{"formula": "Ni₄MnCu₃", "sg": "#139", "xc": "DFT (PBE)", "mean atomic volume [Å³ per atom]": 11.5}
{"formula": "SnGeSi₂O₈", "sg": "#35", "case": "[100] axis strained uniaxially by +1.2%", "xc": "DFT (PBEsol)", "lattice constant a [Å]": 6.202, "b lattice parameter [Å]": 6.280, "lattice parameter c [Å]": 5.745, "density [g/cm³]": 5.573, "mean nearest-neighbor separation [Å]": 1.817, "shortest center-to-vertex distance in the Si coordination polyhedron [Å]": 1.772}
{"formula": "LiAg₃Cl₂Br₂", "sg": "#99", "case": "[100] axis strained uniaxially by +2%", "xc": "PBE0@PBE", "calculated minimum direct energy gap [eV]": 4.664}
{"formula": "ordered Ga₀.₂₅Al₀.₇₅Sb", "sg": "#160", "case": "under biaxial strain of +1.5% in the (0001) plane", "xc": "PET-OMat-S (machine-learned potential)", "energy difference ΔE with respect to the unstrained lattice [meV atom⁻¹]": 4.441, "mean in-plane normal stress in the tension-positive convention [GPa]": 1.521}
{"formula": "TaCu", "sg": "#166", "case": "under biaxial strain of +0.75% in the (0001) plane", "xc": "PET-MAD-S 1.6 (machine-learned potential)", "mean atomic volume [Å³ per atom]": 15.4}
{"formula": "Mo₄N₃", "sg": "#139", "xc": "PW91", "calculated electronic band gap [eV]": 0.00}
{"formula": "ordered Ge₀.₅Si₂.₅N₄", "sg": "#82", "xc": "PBE0@PBE", "calculated electronic band gap [eV]": 5.79}
{"formula": "ordered Hf₀.₂₅Ti₀.₇₅O₂", "sg": "#71", "case": "uniaxial ε_[010] = +2%, ε⊥ = 0", "xc": "DFT (PBE)", "energy difference ΔE with respect to the unstrained lattice [meV atom⁻¹]": 5.280, "uniaxial stress (tension positive) [GPa]": 7.615}
{"formula": "Li₂CoCl₄", "sg": "#65", "case": "[010] axis strained uniaxially by +0.5%", "expt.": "unstrained Li2CoCl4 (Cmmm): saturation moment per atom 0.34 μB (powder, in a saturating field, 2.5 K, SQUID magnetisation at 70 kOe)", "xc": "DFT (PBEsol)", "total magnetic moment per atom [Bohr magnetons per atom]": 0.43}
{"formula": "cubic GeSe", "expt.": "GeSe (Pnma): volume 22.57 Å³/atom (diffraction)", "xc": "DFT (PBEsol)", "mean atomic volume [Å³ per atom]": 21.5}
{"formula": "MgO", "sg": "#216", "expt.": "MgO (Fm-3m): band gap 7.8 eV (direct)", "xc": "HSE06@PBE", "calculated minimum direct energy gap [eV]": 5.259}
{"formula": "Ti₅Nb", "sg": "#25", "xc": "r2SCAN meta-GGA", "near-Fermi-level density of states (DOS, window half-width ≈ 0.2 eV) [states/eV per atom]": 1.097}
{"formula": "Pt₂Ni₂Ga₃Al₃", "sg": "#6", "case": "under biaxial strain of +1.5% in the (001) plane", "xc": "DFT-LDA", "near-Fermi-level density of states (DOS, window half-width ≈ 0.2 eV) [states/eV per atom]": 0.231}
{"formula": "MgGe3Zn2O6", "sg": "P3m1", "xc": "r2SCAN meta-GGA", "directional harmonic mean hole mass ⟨1/mh*⟩⁻¹ [m₀]": 0.979}
{"formula": "CdZn5S6", "sg": "P3m1", "case": "at 1.5 GPa", "xc": "PBE+D3(BJ)", "electron effective mass [m₀]": 0.19}
{"formula": "Bi₂Sb₂Se₃Te₃", "sg": "#8", "case": "under biaxial strain of -3% in the (001) plane", "xc": "PBE+D3(BJ)", "calculated electronic band gap [eV]": 0.00}
{"formula": "GaAl₂P₃", "sg": "#156", "xc": "GFN1-xTB (tight binding)", "mean atomic volume [Å³ per atom]": 21.8}
{"formula": "La₂PbZrO₆", "sg": "#148", "xc": "PBE+U", "Debye temperature ΘD from the average sound velocity [K]": 330.4}
{"formula": "InGa2PAs2", "sg": "P3m1", "case": "+3% uniaxial strain along [11-20]", "xc": "HSE06 hybrid DFT", "remark": "doubtful: the step to a band edge, which was taken from another method's bands, may not hold here", "calculated electronic band gap [eV]": 0.21}
{"formula": "PbBaZr2O6", "sg": "P4/mmm", "xc": "PET-MAD-S 1.6 (machine-learned potential)", "mean atomic volume [Å³ per atom]": 14.6}
{"formula": "2H-SiC", "sg": "P63mc", "case": "+1.5% biaxial strain in the (0001) plane", "xc": "r2SCAN meta-GGA", "energy difference ΔE with respect to the unstrained lattice [meV atom⁻¹]": 8.239, "mean in-plane normal stress in the tension-positive convention [GPa]": 8.847}
{"formula": "Fe₅Co₂Pt₂Ni", "sg": "#123", "case": "[110] axis strained uniaxially by -2%", "xc": "r2SCAN meta-GGA", "near-Fermi-level density of states (DOS, window half-width ≈ 0.2 eV) [states/eV per atom]": 0.596, "spin polarization around the Fermi energy [%]": -56.30, "largest atomic spin magnetic moment [μ_B]": 3.056}
{"formula": "TaNb₃As₂P₂", "sg": "#8", "xc": "DFT (PBEsol)", "E_f [eV atom⁻¹]": -0.90}
{"formula": "Hf₂GeSiO₈", "sg": "#65", "xc": "DFT (PBEsol)", "static dielectric constant": 20.9}